Simulation summary

zinc-blende ZnO
functional: WC
computed band gap: 0.6 eV
expt.: band gap 3.27 eV (zinc blende)

ceria (CeO2) (Fm-3m), +1% uniaxial strain along [111]
functional: DFT-PBEsol
computed band gap: 1.9 eV
expt.: unstrained CeO2 (fluorite, Fm-3m): band gap 3.23 eV (diffuse reflectance)